First-principles data

With DFT (PBEsol), we obtain for CsLaTl2I6 (space group R3) a Debye temperature from elastic constants of 59.09 K.
Calculations on Ni2Cu2Al (space group I4/mmm, no. 139) (-1% (001) biaxial strain) with r2SCAN+rVV10 yield an average DOS within approximately ±0.2 eV of the Fermi level of 0.401 states/eV per atom, an E_strain of 0.689 meV per atom and an average in-plane stress (σ_xx + σ_yy)/2 (tensile > 0) of -0.774 GPa.
Calculations on SrMg2Ag4 (space group I4/mmm) with DFT (PBEsol) yield an elastic modulus C44 of 17.59 GPa, a ν_VRH of 0.325, an aggregate compressional wave velocity V_P of 3.761 km/s, a polycrystalline shear wave velocity of 1.916 km/s and a Debye temperature from elastic constants of 233.1 K.
Calculations on wurtzite BP (space group P63mc, no. 186) (uniaxial strain ε = -1.6% along [0001]) with DFT (PBEsol) yield an E_strain of 4.479 meV per atom and a longitudinal stress in uniaxial tension (+) or compression (−) of -7.724 GPa.
Calculations on TiP-type ZrAs (P = 2.5 GPa) with DFT (r2SCAN) yield a relative volume change of -1.899 %.
With DFT (PBEsol), we obtain for CsRbI2 (space group P4/mmm, no. 123) a m_e* of 0.27 m0.
Calculations on Ti2WC2 (space group R3m, no. 160) with DFT (r2SCAN) yield a computed energy band gap of 0.00 eV.
Calculations on BaSeBr (space group Immm) with B3PW91 yield a computed energy band gap of 3.05 eV.
With DFT (r2SCAN), we obtain for W4CuAl3 (space group P3m1, no. 156) an average DOS within approximately ±0.2 eV of the Fermi level of 0.536 states/eV per atom.
With DFT (r2SCAN), we obtain for Hf4CO (space group P2/m) a computed energy band gap of 0.00 eV.
Calculations on Cu2VS4 (space group P-42m, no. 111) (+0.8% (001) biaxial strain) with rVV10 yield a lowest q = 0 optical phonon frequency ν_opt (minus sign if imaginary) of 75.79 cm^-1.
With PET-OMAD-S (machine-learned potential), we obtain for Pb2Se3S (space group Fmm2) (remark: without LO-TO splitting) a highest-frequency Γ mode without LO–TO splitting of 352 cm^-1.
With DFT (r2SCAN), we obtain for KSr2NSe (space group P4/mmm, no. 123) a computed energy band gap of 0.00 eV.
With rev-vdW-DF2, we obtain for InS (space group R-3m, no. 166) (remark: without LO-TO splitting) a highest-frequency Γ mode without LO–TO splitting of 285 cm^-1. When InS (Pnnm) is measured, the highest zone-centre phonon is 317.6 cm⁻¹ (single crystal, 300 K, Raman scattering).
With r2SCAN+rVV10, we obtain for SnZnSe2 (space group P63mc, no. 186) a unit-cell edge length a of 3.966 angstrom, a lattice parameter c of 16.08 angstrom, a ρ of 5.187 g cm⁻³ and a mean NN distance of 2.546 angstrom.
With LAK, we obtain for zinc-blende HgTe a volume per atom of 38.0 Å3/atom. When it is measured, the volume is 33.70 Å³/atom (diffraction).
Calculations on In4S4TeSe (space group Imm2, no. 44) with AK13 (remark: doubtful) yield a directional harmonic mean hole mass ⟨1/m_h*⟩⁻¹ of 7.036 m0.
With hybrid DFT (HSE06), we obtain for Mg3Zn2O5 (space group I4/mmm, no. 139) a computed smallest direct gap of 4.870 eV.
With DFT (PBEsol), we obtain for Ag3In2GaO6 (space group C2/m, no. 12) a volume per atom of 13.7 Å3/atom.
Calculations on AlAu2Cu9 (space group P-3m1, no. 164) with DFT (PBEsol) yield a K_0 of 164 GPa.
Calculations on MnGa (space group Cmcm, no. 63) with DFT (r2SCAN) yield a magnetic moment per atom of 1.68 μB per atom.
Calculations on chalcopyrite ZnSnP2 (space group I-42d) (-1% biaxial strain in the (001) plane) with PET-OMat-S+D3(BJ) (machine-learned potential) yield a κ_l,avg (300 K) of 40.40 W/(m·K), a phonon thermal conductivity perpendicular to the c-axis at room temperature of 39.76 W/(m·K), a c-axis phonon thermal conductivity κ_ph at room temperature of 41.69 W/(m·K) and a Tr(κ_L)/3 at room temperature with zero isotopic mass variance of 46.88 W/(m·K). Experimentally, unstrained ZnSnP2 (I-42d) has a thermal conductivity of 4.2 W/(m K) (polycrystal, 300 K, flash thermal diffusivity).
Calculations on BaCa3Se4 (space group P4/mmm, no. 123) (P = 6 GPa) with DD-RSH-CAM yield a computed smallest direct gap of 3.126 eV.
With rVV10, we obtain for Pt3SeS5 (space group P3m1) a Hill-averaged shear modulus G_H of 34.76 GPa, a modulus of elasticity (Hill average) of 85.58 GPa, an elastic modulus C11 of 185.4 GPa, an elastic modulus C12 of 56.24 GPa, an elastic modulus C13 of 30.83 GPa and an elastic modulus C33 of 34.90 GPa.